* Pb1 Te1 (space group P63/mmc), biaxially strained by +1.2% in the (11-20) plane: r²SCAN volume 35.8 Å³/atom [experiment: unstrained Pb1 Te1 (Fm-3m): volume = 29.18 Å³/atom (diffraction)]
* As1 Ga1 (space group P42/mnm), biaxially strained by +3.6% in the (001) plane: LDA lowest optical phonon at the zone centre (negative if imaginary) 34.01 cm⁻¹
* Ag3 Au1 La2 (space group Pmm2), at p = 4 GPa: PET-OMat-S (machine-learned potential) lowest optical phonon at the zone centre (negative if imaginary) 55.61 cm⁻¹
* Ru1 Si2 (space group P4/mmm): SevenNet-l3i5 (machine-learned potential) formation energy -0.42 eV/atom [experiment: Ru1 Si2 (phase not stated): formation enthalpy = -0.231 eV/atom (298 K)]
* Al3 Cu1 Sc3 Si2 (space group P-62m): MACE-MPA-0 (machine-learned potential) volume 16.7 Å³/atom
* Cu4 Pd1 Sb1 (space group F-43m), +2.25% shear, axes [001] and [110]: HSE06 calculated band gap 0.00 eV
* Rh1 W1 (space group P4/mmm): r²SCAN+rVV10 formation energy -0.16 eV/atom
* K1 N3 (space group R-3m), +4.5% shear, axes [1-100] and [11-20]: r²SCAN+D3(BJ)-ATM static dielectric constant 4.1 [experiment: unstrained K1 N3 (I4/mcm): static permittivity = 6.9]
* L12-ordered Cu3Ag: PET-MAD-S 1.6 (machine-learned potential) lowest optical phonon at the zone centre (negative if imaginary) 128.2 cm⁻¹
* Li2 Si1 Zn1 (space group F-43m): PET-OMat-S (machine-learned potential) longitudinal speed of sound in a polycrystal 5.925 km/s, transverse speed of sound in a polycrystal 3.609 km/s, elastic Debye temperature 495.4 K
* 10H-SiC (space group P3m1), +1% strain along [0001], no Poisson relaxation: PBE0-1/3 calculated band gap 4.21 eV [experiment: unstrained SiC (6H, P63mc): band gap = 2.9 eV (300 K, indirect)]
* Au10 Ta1 V1 (space group Imm2): PET-OMat-S (machine-learned potential) (remark: not the ground state) shear modulus (Hill average) 38.69 GPa, Young's modulus (Hill average) 106.7 GPa, highest zone-centre vibration of the computed cell 177.2 cm⁻¹, energy of mixing from TaAu5 and VAu5 in the P-62m structure 7.344 meV/atom, Poisson's ratio (Hill average) 0.378, longitudinal speed of sound in a polycrystal 3.368 km/s